First-principles data

crystal  symmetry  case  method  remark  result  expt.
TaC  P-62m, No. 189  -  PBE  -  calculated band gap 0.00 eV  -
Al2Ti  P-3m1, No. 164  -  SevenNet-0 (machine-learned potential)  -  volume 16.3 Å³ per atom  Al2Ti (Cmmm): volume 16.09 Å³/atom (diffraction)
ordered Ga1.5Al0.5O3  Cm, No. 8  [100] axis strained uniaxially by +3.6%  PBE  -  calculated band gap 2.63 eV  Ga1.5Al0.5O3 (alloy, monoclinic beta, C2/m): band gap 5.15 eV (film, XPS energy loss onset)
MoTaN2  P-6m2, No. 187  -  LDA  doubtful: it includes the strain energy of another functional's geometry  formation energy -1.14 eV per atom  -
Zr2LaKO6  Amm2, No. 38  -  SevenNet-0 (machine-learned potential)  -  volume 14.8 Å³ per atom  -
GaInCu2O4  P2/m, No. 10  [100] axis strained uniaxially by -2%  LDA  without LO-TO splitting  highest zone-center phonon 708 cm⁻¹  -
SnAg2Au  P-6m2, No. 187  -  PBE  -  density of states within about 0.2 eV of the Fermi level 0.421 states/eV per atom; mean Fermi velocity 9.715 10⁵ m/s  -
Al2B2N3As  P3m1  -  LDA  doubtful: it includes the strain energy of another functional's geometry  formation energy -0.90 eV per atom  -
TiLa2MgO6  P21/c, No. 14  sheared by +0.75% between the [010] and [100] axes  PET-OMat-S (machine-learned potential)  -  energy relative to the unstrained cell 0.154 meV/atom; shear stress 0.545 GPa  -
Mo4SSeTe6  Pm, No. 6  [010] axis strained uniaxially by +0.5%  r2SCAN+D3(BJ)  -  longest distance from Mo to its first shell of neighbours 2.724 Å; mean transverse strain -0.099 %  -
Sn2Ag5Hf  Pmm2, No. 25  under biaxial strain of +2% in the (100) plane  r2SCAN  -  longest distance from Hf to its first shell of neighbours 3.375 Å; strain normal to the (100) plane -1.821 %  -
SnO2  P42/nmc, No. 137  -  PBE  -  volume 12.0 Å³ per atom  SnO2 (P42/mnm): volume 11.92 Å³/atom (diffraction)